Simulation summary

TiMoSe2Te2 (P3m1), +1.6% biaxial strain in the (0001) plane; r²SCAN+rVV10; theoretical Eg 0.0 eV
Mg₄Zn₃CdSe₈ (No. 5), +4.5% strain along [001], no Poisson relaxation; r²SCAN0; theoretical Eg 3.6 eV
MgCdPb₂O₄ (No. 25), fixed MgCdSn₂O₄ cell; rev-vdW-DF2; theoretical Eg 0.9 eV
Ge (P43212), -1.5% biaxial strain in the (100) plane; revPBE0; theoretical Eg 1.7 eV
Pb₃SnS₄ (No. 15), uniaxially strained by -1.5% along [001]; HSE03; theoretical Eg 0.2 eV
KNaTl₂Cl₈ (No. 82), -3% strain along [100], no Poisson relaxation; DD-r²SCANH; theoretical Eg 4.7 eV
Ti₂W₃Ni (No. 5), pressure: 2 GPa; HSE06 hybrid DFT; theoretical Eg 0.0 eV
Cd₃SnHgSe₅ (No. 160); WC; theoretical Eg 0.0 eV
Y2Ga4ScAlN8 (Amm2); HSE06 hybrid DFT; theoretical Eg 2.7 eV
Ti₈Sn (No. 139); HSE06 hybrid DFT; theoretical Eg 0.0 eV
N₃Cl (No. 36), pressure: 1 GPa; DD-r²SCANH; theoretical Eg 5.5 eV
V2Ti2O7 (Fd-3m), on the lattice of Al2Ti2O7; rSCAN; theoretical Eg 0.5 eV
La₂PtPd (No. 26); HSE06 hybrid DFT; theoretical Eg 0.0 eV
KPH (No. 1), +3% strain along [100], no Poisson relaxation; HSE06 hybrid DFT; theoretical Eg 2.9 eV
AgHg₂GaTe₄ (No. 121), (001) plane strained biaxially by -2.25%, remaining dimensions unchanged; HSE06 hybrid DFT; theoretical Eg 0.7 eV
K₂TaBr₆ (No. 225), +2.4% strain along [110], no Poisson relaxation; PBEsol+SOC; theoretical Eg 0.0 eV
KAgRuCl₆ (No. 149); HSE06 hybrid DFT (remark: doubtful: the run may have ended in a false, metastable or unconverged electronic or spin state); theoretical Eg 0.0 eV
Bi2SSe2 (C2/m), at 0.5 GPa; CAM-B3LYP; theoretical Eg 4.0 eV
MoAu₅ (No. 10); HISS; theoretical Eg 0.0 eV
RbCoO₆Br (No. 149); TM; theoretical Eg 0.0 eV
NbNi2 (Immm), +3.6% shear strain between [001] and [100]; r²SCAN+rVV10; theoretical Eg 0.0 eV
Au (Fm-3m); MS1; theoretical Eg 0.0 eV; vs experimental value: band gap 0 eV (a metal, no gap)
Ga5N3O3 (Pmm2); DFT (PBEsol); theoretical Eg 1.6 eV
Sb₂STe₂ (No. 10), uniaxially strained by -1% along [010]; HSE06+D3; theoretical Eg 0.5 eV
SrFeRhAs₂ (No. 22), F222 ordered phase; DFT (PBEsol) (remark: doubtful: it relaxed to a cell whose proportions differ from the given one's by over 8%); theoretical Eg 0.0 eV
C₄H₁₀F₄GeS₂ (No. 14), pressure: 6 GPa; HISS; theoretical Eg 6.6 eV
TaNb₃N₄ (No. 11), pressure: 3 GPa; rev-vdW-DF2; theoretical Eg 0.0 eV
ScRhCoSi2 (F222); r2SCAN meta-GGA; theoretical Eg 0.0 eV
S (No. 2), pressure: 1.5 GPa; HSE12s; theoretical Eg 3.2 eV; vs experimental value: S (Fddd) at ambient pressure: band gap 2.65 eV (direct)
Sr2SeTe (P4/nmm); HSE06 hybrid DFT; theoretical Eg 2.5 eV
Ni2Se3 (P21/m); DFT-LDA; theoretical Eg 0.0 eV
ScSb₃Se₄Te₂ (No. 8), uniaxially strained by -1% along [010]; GW (G0W0 from r²SCAN); theoretical Eg 1.0 eV